formula  space group  case  method  remark  result  experiment
Hf2Zr2C2SeS  P3m1  P3m1 order with 37% unlike pairs  DFT-LDA  doubtful: it includes the strain energy of another functional's geometry  relative energy vs. the P-6m2 ordering with 32% heteroatomic pairs 0.837 meV atom⁻¹  -
CuRuNb  No. 107  -  AM05  -  theoretical bandgap energy 0.00 eV  -
Mn2BaGe2  No. 139  -  WC  -  density of states within about 0.2 eV of the Fermi energy 0.612 states/eV per atom; spin polarization around the Fermi energy -42.65 %; largest atomic spin magnetic moment 2.301 Bohr magnetons  ordered moment = 3.66 μB (for Mn, 2 K, neutron powder diffraction)
MgHgS2  C2/c  -  HSE06 hybrid DFT  -  theoretical bandgap energy 2.89 eV  -
Ti3Sn  Cmcm  -3% biaxial strain in the (001) plane  GGA-PBEsol  -  mean atomic volume 16.6 Å³ per atom  -
CTe2  No. 136  -  HSE06 hybrid DFT  -  theoretical bandgap energy 1.13 eV  -
NbSSe  P3m1  on the lattice of MoSSe  MGGAC  -  density of states within about 0.2 eV of the Fermi energy 0.841 states/eV per atom  -
NiMn5  No. 194  -  MACE-MPA-0 (machine-learned potential)  -  mean atomic volume 12.0 Å³ per atom  -
Sn2Cu3Pd4  No. 12  -  r2SCAN meta-GGA  -  mean atomic volume 15.0 Å³ per atom  -
rock-salt CrC  -  -  r2SCAN meta-GGA  doubtful; without LO-TO splitting  highest phonon wavenumber at q = 0 (without LO–TO splitting) 449 cm-1  -
CoNi7B4  Amm2  -1% uniaxial strain along [001]  GGA-PBEsol  -  largest Ni–ligand distance in the first coordination shell 2.693 Å; ⟨ε_⊥⟩ 0.307 %  -
Mg2YPO6  R3  -  rSCAN  -  directionally averaged hole effective mass (harmonic mean) 5.871 mₑ  -